How well do first-principles methods describe C6H5IO (P212121)?

Volume
- calculated, r²SCAN+rVV10: 12.02 Å³/atom
- experiment: 12.66 Å³/atom (208 K, diffraction)